C5H12CuIN2S (P-1): theory against experiment

Volume: calculated: r2SCAN+rVV10 10.87 Å³/atom | lab: 11.63 Å³/atom (293 K, diffraction)